Computed values

Crystal & Space group & Case & Method & Remark & Result & lab value \\
\hline
Y2Rh3Cu & #166 & V_Rh×, 24-atom supercell & r2SCAN & - & average outward breathing displacement of the defect's nearest neighbours -0.008 angstrom; largest host-atom relaxation distance 0.053 angstrom & - \\
GaAl2P3 & #156 & Al_Ga× (site 1 of 2), 48-atom supercell & r2SCAN & - & average outward breathing displacement of the defect's nearest neighbours 0.001 angstrom; largest host-atom relaxation distance 0.003 angstrom & - \\
RbNaSe & P4/nmm & - & HSE06 & - & volume per atom 31.3 Å³/atom & - \\
VB3 & R-3m & neutral V vacancy, 32-atom cell & r2SCAN & - & DOS within ~0.4 eV of EF 0.275 states/eV per atom & - \\
(1 0 0)-oriented AuCu3 surface & #139 & thickness t = 3.7 Å & HSE06 & - & theoretical energy gap 0.00 eV & bulk AuCu3 (Fm-3m): band gap 0 eV (a metal, no gap) \\
USbTe & P4/nmm & neutral U vacancy, 24-atom cell & PBEsol+SOC & - & DOS within ~0.4 eV of EF 1.638 states/eV per atom; largest local magnetic moment (spin contribution) 1.755 μB; maximum absolute site-resolved orbital moment m_orb 2.955 μB & - \\
In3GaSe4 & #8 & - & r2SCAN+D3(BJ) & - & volume per atom 28.4 Å³/atom & - \\
Co3Cu & #187 & - & PBEsol & - & second-order elastic constant C13 115.8 GPa; second-order elastic constant C33 387.8 GPa; second-order elastic constant C44 77.50 GPa; largest local magnetic moment (spin contribution) 1.618 μB; Voigt-Reuss-Hill Poisson ratio ν_VRH 0.312 & - \\
Sr4Ni4Sn2Si3Ge3 & Cm & - & PBEsol & - & DOS within ~0.4 eV of EF 0.458 states/eV per atom; alloy formation enthalpy from the Cm parent compounds Sr2Ni2SnSi3 and Sr2Ni2SnGe3 -0.159 meV/atom & - \\
Sn8Ge2S9Se & #1 & Sn_Ge× (next to 5 S and 1 Se), supercell size: 40 atoms, reference: pure elements & PBEsol & - & formation enthalpy -0.39 eV & - \\
YTiCu3Pd3 & #6 & - & MS-PBEl & - & DOS within ~0.4 eV of EF 0.544 states/eV per atom & - \\
(0 1 0)-oriented Au3GeSb surface & #2 & thickness t = 12.4 Å & r2SCAN & doubtful & γ_surf 0.39 J/m^2 & - \\
HfPdGa & #190 & - & r2SCAN & - & length of lattice vector a 7.160 angstrom; cell length c 6.908 angstrom & a = 7.157, c = 6.894 Å (293 K, diffraction) \\
V4FeS4 & #87 & - & r2SCAN & doubtful: it includes the strain energy of another functional's geometry & alloy formation enthalpy from the I4/m parent compounds V5S4 and Fe5S4 -60.16 meV/atom & - \\
Ag3PS4 (silver thiophosphate) & #31 & Co_Ag (site 2 of 2), sublattice concentration 1/12 & r2SCAN & - & net spin magnetic moment per cell 2 μB; largest local magnetic moment (spin contribution) 1.833 μB & - \\
BaPdCu5P2 & #123 & Se_P, sublattice concentration 1/8 & HISS & - & DOS within ~0.4 eV of EF 0.146 states/eV per atom & - \\
MoReS3Te & Pm & Bi substituting for Mo (3-fold site), 1 in 4 & r2SCAN+rVV10 & - & length of lattice vector a 5.848 angstrom; unit-cell parameter b 3.225 angstrom; cell length c 13.38 angstrom; average bond length at the dopant site (3 nearest neighbors) 2.657 angstrom; ΔV_atom/V_atom 5.271 % & - \\
La2Ni4GeSi3 & P-4m2 & neutral La vacancy, 30-atom cell, from the pure elements & HSE06 & doubtful: it includes the strain energy of another functional's geometry & formation enthalpy 4.94 eV & - \\
MgHg2Se3 & #44 & - & r2SCAN & - & hole conductivity effective mass (directional harmonic mean) 0.163 m_e & - \\
In2Ga2SSe3 & #6 & - & PBEsol+D3(BJ) & - & ΔEf -0.53 eV per atom & - \\
Cu2ZrS3 & #11 & 2D form, 1-layer-thick film & HSE06+D3 & - & CBM depth below vacuum 4.40 eV & - \\
LaLuO3 (lanthanum lutetium oxide) & #194 & - & SevenNet-l3i5 (machine-learned potential) & without LO-TO splitting & maximum zone-center phonon frequency (no LO-TO splitting) 570 1/cm & - \\
LaPt4 & I4/mmm & - & r2SCAN & - & θD from elastic constants 107.9 K & - \\
ScCu6Si2 & #123 & O_i×, 36-atom supercell & optB88-vdW & - & DOS within ~0.4 eV of EF 0.330 states/eV per atom & - \\
(0 1 0)-oriented In2PAs surface & #8 & thickness t = 4.2 Å & HSE06 & - & avg. NN distance rNN 2.519 angstrom; distance between the top and bottom atomic planes of the slab 2.857 angstrom; shortest interatomic contact 2.485 angstrom & - \\
bcc tantalum & - & - & HSE06 & - & Voigt-Reuss-Hill Poisson ratio ν_VRH 0.354; longitudinal sound velocity vl (polycrystalline) 4.179 km/s; transverse wave speed cT in a polycrystalline solid 1.984 km/s; θD from elastic constants 253.3 K & Poisson's ratio 0.35 (annealed), longitudinal speed of sound 4.1 km/s (polycrystal, 293 K), transverse speed of sound 2036 m/s (293 K), Debye temperature 240 K (compiled low-temperature limit) \\
HfZr2Rh3 & - & (001)-oriented film, ~15 Å thick, indexed on the ordered crystal's axes, outermost Rh replaced by Co & HISS & - & DOS within ~0.2 eV of EF 0.355 states/eV per atom & - \\
Rb2TeAt6 & #87 & - & PBEsol & without LO-TO splitting & maximum zone-center phonon frequency (no LO-TO splitting) 142 1/cm & - \\
(1 0 0)-oriented SrZnBiSb surface & #139 & thickness t = 4.5 Å & HSE06 & - & theoretical direct gap Eg,dir 0.942 eV & - \\
D022 tantalum trialuminide & - & Sb_Al (site 1 of 2), sublattice concentration 1/27 & OFR2 & - & DOS within ~0.4 eV of EF 0.264 states/eV per atom & - \\
BaNbAs & #129 & Ba_i×, supercell size: 48 atoms, reference: pure elements & r2SCAN & - & formation enthalpy 2.21 eV & - \\
Y2Pt3AgGe4 & P-4m2 & neutral Y-on-Pt antisite (5-fold site), 30-atom cell, from the pure elements & TPSS & doubtful: it includes the strain energy of another functional's geometry & formation enthalpy 2.94 eV & - \\